DFT results

MnLu2S4 (Fd-3m) by r²SCAN → volume 23 Å³ per atom [experiment: volume = 23.26 Å³/atom (diffraction)]